Benchmark for RbClO4 (Pnma)

Volume
- experiment: 16.82 Å³/atom (diffraction)
- calculated, HSE06: 17.65 Å³/atom
- calculated, r²SCAN: 16.67 Å³/atom
- calculated, r2SCAN+rVV10: 15.93 Å³/atom